SbTaC2 (P3m1); DFT-PBE; cell volume per atom 17 Å³/atom
ordered Hg0.5Zn0.5S (P3m1); DFT-PBEsol; cell volume per atom 22 Å³/atom
Rb4VS4 (P-43m), (110) biaxial strain, ε = +1%; MACE-MPA-0 (machine-learned potential); cell volume per atom 33 Å³/atom
VW4Ge3Si7 (Cm), (100) biaxial strain, ε = -3.6%; PET-OMat-S (machine-learned potential); cell volume per atom 13 Å³/atom
ordered Cd0.5Zn0.5S (P-4m2), (001) biaxial strain, ε = -3%; Stillinger-Weber (force field); cell volume per atom 21 Å³/atom
ordered Mg0.5Zn0.5O (Cm); PET-OMAD-S+D3(BJ) (machine-learned potential); cell volume per atom 12 Å³/atom
Ti3CN2 (P21/m); GFN1-xTB (tight binding); cell volume per atom 9 Å³/atom
diamond cubic elemental tin; BLYP; cell volume per atom 40 Å³/atom; vs lab value: volume 34.19 Å³/atom (diffraction)
K4InTaCl12 (R-3m), +3% biaxial strain in the (0001) plane; DFT-PBEsol; cell volume per atom 29 Å³/atom
half-Heusler LiMgBi (F-43m); DFT-PBEsol; cell volume per atom 26 Å³/atom
VNb2TaO8 (P2/m); DFT-PBE; cell volume per atom 12 Å³/atom
KF (Fm-3m); PBEsol+D3(BJ); cell volume per atom 18 Å³/atom; vs lab value: volume 19.11 Å³/atom (diffraction)
Ta3V3GaGe (R3); PET-MAD-S 1.6 (machine-learned potential); cell volume per atom 15 Å³/atom
ordered NiGe0.5Si0.5 (P2_1/m), +1.2% axial strain in the [100] direction; CHGNet 0.3.0 (machine-learned potential); cell volume per atom 13 Å³/atom
CuSrLaTeO6 (F-43m); SevenNet-0 (machine-learned potential); cell volume per atom 13 Å³/atom
SnWO5 (Pmc21), -1.6% biaxial strain in the (100) plane; DFT-PBE; cell volume per atom 18 Å³/atom
tungsten mononitride (WN) (P6_3/mmc), (0001) biaxial strain, ε = -3%; DFT-r2SCAN; cell volume per atom 10 Å³/atom; vs lab value: unstrained WN (P-6m2): volume 10.23 Å³/atom (diffraction)
SnGe3O8 (Cmmm), +1.2% uniaxial strain along [010]; rigid-ion Morse (force field); cell volume per atom 10 Å³/atom
ordered Si0.5Ge0.3Sn0.2 (R3m); PET-OMAD-S (machine-learned potential); cell volume per atom 23 Å³/atom
NaFeSn2O6 (C2/c), spin-paired calculation; DFT-PBEsol; cell volume per atom 12 Å³/atom
PdCrO2 (C2/m), -1.5% axial strain in the [010] direction; DFT (LDA); cell volume per atom 10 Å³/atom
Nb4VN5 (I4/mmm), (100) biaxial strain, ε = +1%; MACE-MPA-0 (machine-learned potential); cell volume per atom 11 Å³/atom
hexagonal lithium zinc antimonide (P6_3mc), under 1.5 GPa pressure; PBE+D3; cell volume per atom 20 Å³/atom
Ga2AsBi (R3m); MACE-MPA-0 (machine-learned potential); cell volume per atom 29 Å³/atom